How well do first-principles methods describe Gd5Ga3 (P4/ncc)?

Volume
- calculated, r2SCAN meta-GGA: 26.4 Å³/atom
- measured: 26.46 Å³/atom (diffraction)